[hybrid DFT (HSE06)] (1 0 0) epsilon-HFeO₂ surface, 8.3 Å thick: calculated energy gap = 2.56 eV
[GFN1-xTB (tight binding)] NbWMo₂Se₈ (No. 44) (remark: doubtful: the cell's symmetry or starting geometry may have kept it from a lower structure): density of states within about 0.4 eV of the Fermi energy = 0.351 states/eV per atom
[DFT (PBEsol)] In₂Ga₂N₃As (No. 160): calculated energy gap = 0.00 eV
[r²SCAN+D3(BJ)] PtTe₂ (No. 186): ΔH_f = -0.42 eV/atom; vs measured: PtTe2 (P-3m1): formation enthalpy = -81 kJ/mol, or -0.28 eV/atom (powder, 298.15 K, calorimetry)
[OFR2] Ti₄NbMo₃C₄ (No. 160): density of states within about 0.4 eV of the Fermi energy = 0.795 states/eV per atom
[DFT (PBEsol)] ZrMoN2 (Pnma), (010) surface, 6.1 Å film: E_surf = 2.51 J/m²
[DFT (r2SCAN)] Fe2Ir3Zn (P4/mmm), (110) surface, 5.7 Å film: calculated energy gap = 0.00 eV
[DD-r²SCANH] RbHg₂InTe₄ (No. 23), neutral mercury on the indium site (Hg_In), 32-site supercell: calculated widest DOS gap near the Fermi level E_F = 1.435 eV, maximum spin magnetic moment on a single atom = 0.151 μB
[AM05] (112̄0) FeCoPt surface (No. 187), 6.1 Å thick: density of states within about 0.2 eV of the Fermi energy = 0.870 states/eV per atom, spin polarization P close to the Fermi level = -64.71 %, maximum spin magnetic moment on a single atom = 3.015 μB
[rev-vdW-DF2] Cu2Sn3, (0001) film, about 8 Å thick: work function φ = 4.31 eV
[DFT (PBEsol)] In₅P₄As (No. 82): second-order elastic constant C13 = 52.08 GPa, second-order elastic constant C33 = 93.00 GPa, second-order elastic constant C44 = 42.20 GPa, Poisson's ratio (Voigt–Reuss–Hill average) = 0.293, estimated Vickers hardness (empirical correlation) = 4.763 GPa, longitudinal acoustic velocity (polycrystalline average) = 4.654 km/s
[hybrid DFT (HSE06)] Mg₂CdZn₂Se₅ (No. 160): calculated energy gap = 2.15 eV
[HSE12s] (1 1 0) YMoN₃ surface (No. 26), 12.1 Å thick: calculated energy gap = 2.33 eV
[PBEsol+SOC] epsilon-TaN (No. 189): density of states within about 0.4 eV of the Fermi energy = 0.124 states/eV per atom
[DFT (r2SCAN)] SrNiSi3 (I4mm): V/N = 17.0 Å3/atom
[r²SCAN+D3(BJ)] HfSe₅ (No. 63), neutral selenium vacancy (V_Se) (6-fold site), Hf-rich environment, 36 atoms per supercell: ΔE_f = 0.45 eV
[vdW-DF-C09] ScBr₂I (No. 12), zirconium substituting for scandium (Zr_Sc), 1/8 substitution: net spin magnetization integrated over the cell = 1 μB, maximum spin magnetic moment on a single atom = 0.544 μB
[PET-OMat-S (machine-learned potential)] Ag₇In₂Sn (No. 8): bulk modulus B_0 = 69 GPa
[PET-OMat-S (machine-learned potential)] BaPtAuAs2 (P4/nmm), neutral N interstitial, 30-atom cell, from the pure elements: ΔE_f = 1.69 eV
[hybrid DFT (HSE06)] LiNbO3-type ZnSnO₃ (No. 161), silicon substituting for oxygen (Si_O), 1/24 substitution: calculated widest DOS gap near the Fermi level E_F = 1.605 eV, calculated energy of the lowest unoccupied state relative to the highest occupied state = 1.069 eV; vs measured: undoped ZnSnO3 (R3c): band gap = 3.4 eV
[DFT (r2SCAN)] (1 0 0) ScAl₂Si surface (No. 119), 5.8 Å thick: average nearest-neighbor distance ⟨d_NN⟩ = 2.702 Å, distance between the top and bottom atomic planes of the slab = 4.237 Å, shortest nearest-neighbor distance = 2.618 Å
[DFT (LDA)] 2Ha-TaSe₂, calcium substituting for tantalum (Ca_Ta), 1/8 substitution: density of states within about 0.4 eV of the Fermi energy = 0.620 states/eV per atom
[HSE12s+SOC] (1 1 0) WIr₂Al surface (No. 123), 10.0 Å thick (remark: doubtful: it includes the strain energy of another functional's geometry): E_surf = 3.25 J/m²
[hybrid DFT (HSE06)] RbKCd2As2 (P-3m1): calculated energy gap = 0.46 eV